Simulation summary

Compound	Space group	System	Method	V/N [Å^3/atom]	experiment
YScInN3	Imm2	-	SevenNet-0 (machine-learned potential)	13.2	-
Ba$_{2}$OFCl	Cmme	-	SevenNet-l3i5 (machine-learned potential)	27.0	-
hexagonal LaBr3	P63/m	+2.4% biaxial strain in the (0001) plane	vdW-DF2	34.7	unstrained LaBr3 (P63/m): volume 30.98 Å³/atom (diffraction)
ordered Si$_{0.5}$Ge$_{0.5}$	R$\bar{3}$m	-	PBEsol	21.5	-